Computed values

At the r2SCAN meta-GGA level, BiSbO4 [I41/a, tetragonal] (on the lattice of BiVO4) (remark: without LO-TO splitting) shows a highest Γ-point phonon frequency of 765 cm⁻¹. In the lab, unstrained BiSbO4 (C2/c) shows a highest zone-centre phonon of 783 cm⁻¹ (powder, Raman).
At the GGA-PBEsol level, HfSnTe4 [I-4] (remark: without LO-TO splitting) shows a highest Γ-point phonon frequency of 190 cm⁻¹.
According to r2SCAN meta-GGA, CaScAg2Pb2 [P-3m1, trigonal] (on the lattice of CaScCu2Pb2) (remark: without LO-TO splitting) has a highest Γ-point phonon frequency of 229 cm⁻¹.
At the HSE06 hybrid DFT level, Sn3Si [Pmma] (remark: without LO-TO splitting) shows a highest Γ-point phonon frequency of 332 cm⁻¹.
At the r2SCAN meta-GGA level, Hf2CSn MAX phase [P63/mmc] (+4.5% shear strain between [1-100] and [0001]) (remark: without LO-TO splitting) shows a highest Γ-point phonon frequency of 597 cm⁻¹.
At the GGA-PBEsol level, BaSeBr [Immm, orthorhombic] (remark: without LO-TO splitting) shows a highest Γ-point phonon frequency of 272 cm⁻¹.
According to HSE06 hybrid DFT, ScVN2 [R-3m, rhombohedral] (remark: without LO-TO splitting) has a highest Γ-point phonon frequency of 674 cm⁻¹.
According to PET-OMat-S (machine-learned potential), YZrSnC [P-3m1, trigonal] (remark: without LO-TO splitting) has a highest Γ-point phonon frequency of 507 cm⁻¹.
According to DFT-LDA, BSeCl [Amm2, orthorhombic] (-1% uniaxial strain along [010]) (remark: without LO-TO splitting) has a highest Γ-point phonon frequency of 988 cm⁻¹.
At the GGA-PBEsol level, CrB-type YSi (-0.8% uniaxial strain along [100]) (remark: without LO-TO splitting) shows a highest Γ-point phonon frequency of 349 cm⁻¹.
At the r2SCAN meta-GGA level, NaCuZnSnSe4 [I-4, tetragonal] (remark: without LO-TO splitting) shows a highest Γ-point phonon frequency of 228 cm⁻¹.
According to GGA-PBEsol, ordered Sn0.125Si0.875 [Pmm2, orthorhombic] (remark: without LO-TO splitting) has a highest Γ-point phonon frequency of 495 cm⁻¹.
According to GAM, ZrCo3B [Pm-3m, cubic] (remark: without LO-TO splitting) has a highest Γ-point phonon frequency of 753 cm⁻¹.
According to PET-OMAD-S (machine-learned potential), ordered Rb0.5Li0.5GaS2 [I-4, tetragonal] (+3% biaxial strain in the (100) plane, other dimensions held) (remark: without LO-TO splitting) has a highest Γ-point phonon frequency of 344 cm⁻¹.
According to HSE06 hybrid DFT, ZrNbAl [P63/mmc, hexagonal] (remark: without LO-TO splitting) has a highest Γ-point phonon frequency of 353 cm⁻¹.
At the GGA-PBEsol level, Mg3ZnO4 [P-6m2] (remark: without LO-TO splitting) shows a highest Γ-point phonon frequency of 573 cm⁻¹.
At the r2SCAN meta-GGA level, Al3AsSb2 [I-4m2, tetragonal] (+3% uniaxial strain along [001]) (remark: without LO-TO splitting) shows a highest Γ-point phonon frequency of 357 cm⁻¹.
At the GGA-PBEsol level, Tl4PI [R-3m, rhombohedral] (on the lattice of Cs4PI) (remark: without LO-TO splitting) shows a highest Γ-point phonon frequency of 159 cm⁻¹.
According to HSE06 hybrid DFT, AlB3P2As2 [P3m1, trigonal] (-2% biaxial strain in the (0001) plane) (remark: without LO-TO splitting) has a highest Γ-point phonon frequency of 774 cm⁻¹.
At the HSE12s level, CuBO2 [C2/m, monoclinic] (remark: without LO-TO splitting) shows a highest Γ-point phonon frequency of 1296 cm⁻¹.
According to r²SCAN+D3(BJ), InSbS3 [Cmc21] (-2.4% uniaxial strain along [010]) (remark: without LO-TO splitting) has a highest Γ-point phonon frequency of 318 cm⁻¹.
According to MACE-MPA-0 (machine-learned potential), Ag2HgGeTe4 [I-4, tetragonal] (+1.5% biaxial strain in the (001) plane) (remark: without LO-TO splitting) has a highest Γ-point phonon frequency of 172 cm⁻¹.
At the Stillinger-Weber (force field) level, ordered Hg0.25Cd0.75Te [Amm2, orthorhombic] (remark: without LO-TO splitting) shows a highest Γ-point phonon frequency of 201 cm⁻¹.
At the DFT-LDA level, MgPbSSe [P4/mmm, tetragonal] (remark: without LO-TO splitting) shows a highest Γ-point phonon frequency of 200 cm⁻¹.